DFT results

When CoC2N2S2 (C2/m) is measured, the ordered moment is 3.018 μB (for Co, 1.5 K, powder neutron diffraction). r2SCANh predicts that CoC2N2S2 (space group No. 12) has a maximum local spin moment of 0.866 μB. PBE predicts that a (110)-oriented surface of CoMoSi (space group No. 216) (7.8 Å thin film) has a maximum local spin moment of 0.001 μB. HSE06 predicts that O_N in WN2 (space group No. 227) (1 out of 16) has a maximum local spin moment of 0.066 μB. PBEsol+D3 gives N_O in Bi2O2Se (space group No. 139) (1 out of 10) a maximum local spin moment of 0.198 μB. PBE gives Ti_Ga (site 3 of 3) in ordered Ga0.5Al0.5As (space group No. 156) (1 out of 9) a maximum local spin moment of 0.712 μB. rev-vdW-DF2 predicts that a 2D form of NiMnCl2I2 (space group No. 8) (2L) has a maximum local spin moment of 4.350 μB. PBE gives N_O in SiO2 (space group No. 141) (dopant: N, 5%) (remark: doubtful) a maximum local spin moment of 0.285 μB. Measurements on MnLi2O3 (C2/m) find an ordered moment of 2.29 μB (monoclinic layered honeycomb, single crystal, for Mn, 10 K, single-crystal neutron diffraction). revPBE predicts that monoclinic MnLi2O3 has a maximum local spin moment of 2.630 μB. PBEsol gives a (11-20)-oriented surface of GdRbS2 (space group No. 166) (8.1 Å thin film) a maximum local spin moment of 6.786 μB. PBEsol predicts that N_O in RuCePO (space group No. 129) (dopant: N, 12.5%) has a maximum local spin moment of 0.436 μB. PBEsol predicts that a (11-20)-oriented surface of GdNaSSe (space group No. 160) (4.1 Å thin film) has a maximum local spin moment of 6.796 μB. LDA predicts that FeLi3F6 (space group No. 162) has a maximum local spin moment of 4.107 μB. Experiment gives FeCo (Pm-3m) an ordered moment of 3 μB (B2, for Fe, ordered alloy, approximate value, polarised neutron diffraction). PBEsol gives CsCl-type FeCo a maximum local spin moment of 2.694 μB. PBEsol gives Al2TiLa3O9 (space group No. 164) a maximum local spin moment of 0.724 μB. r2SCAN+D3(BJ) predicts that Ta_Zr (site 1 of 2) in ordered Hf0.25Zr0.75O2 (space group No. 121) (1 out of 12) (remark: doubtful: differences from other cells or methods may come from unequal k-meshes, smearings or other settings) has a maximum local spin moment of 0.374 μB. PBEsol+D3(BJ) gives neutral Va_C (4-fold site) in Al6C3N2 (space group No. 166) (33 atoms/cell) a maximum local spin moment of 0.000 μB. HSEsol predicts that Hf8S11ClSe4 (space group No. 156) (remark: doubtful) has a maximum local spin moment of 0.045 μB. r2SCAN gives Zn17GaSe3S6Te9 (space group Cm) (remark: doubtful: the moment doesn't fit the electron count, so bands are partly filled on this k-mesh) a maximum local spin moment of 0.171 μB. LAK gives a 2D form of Bi2MnTe4 (space group No. 166) (2L) a maximum local spin moment of 4.323 μB. LDA gives a 2D form of CrOCl a maximum local spin moment of 2.672 μB. LDA gives Ge_In in AlInZnS4 (space group No. 82) (1 out of 5) a maximum local spin moment of 0.170 μB. PBEsol+U gives a (11-20) thin film of CrNaSe2 (ca. 8 Å thick, in the ordered crystal's own setting, outermost Na sites occupied by Cu) a maximum local spin moment of 3.598 μB. PW91 predicts that neutral As_Ga (site 1 of 5) in AlGa5P4As2 (space group No. 156) (36 atoms/cell) has a maximum local spin moment of 0.000 μB. LAK predicts that a neutral Zn vacancy in MgZnO2 (space group R-3m) (under -1.6% of biaxial strain in the (0001) plane ({111} on the underlying cubic axes), 28-atom cell) has a maximum local spin moment of 0.148 μB. PBE predicts that MnCdS2 (space group No. 160) has a maximum local spin moment of 4.730 μB. PBE gives TiBiSc2O6 (space group R3) a maximum local spin moment of 0.671 μB. HSE06 predicts that CuZnSi2O6 (space group No. 8) has a maximum local spin moment of 0.638 μB. PBEsol predicts that a (101)-oriented surface of Co2SrP2 (space group No. 139) (3.5 Å thin film) has a maximum local spin moment of 0.644 μB. PBE predicts that N_O in α-quartz GeO2 (1 out of 18) (remark: doubtful) has a maximum local spin moment of 0.612 μB. LDA gives Fe4C (space group Pm-3m) a maximum local spin moment of 2.686 μB. PBE gives CoPtB (space group Fmmm) a maximum local spin moment of 1.139 μB. PBEsol predicts that a 2D form of GeCrTe3 has a maximum local spin moment of 2.877 μB.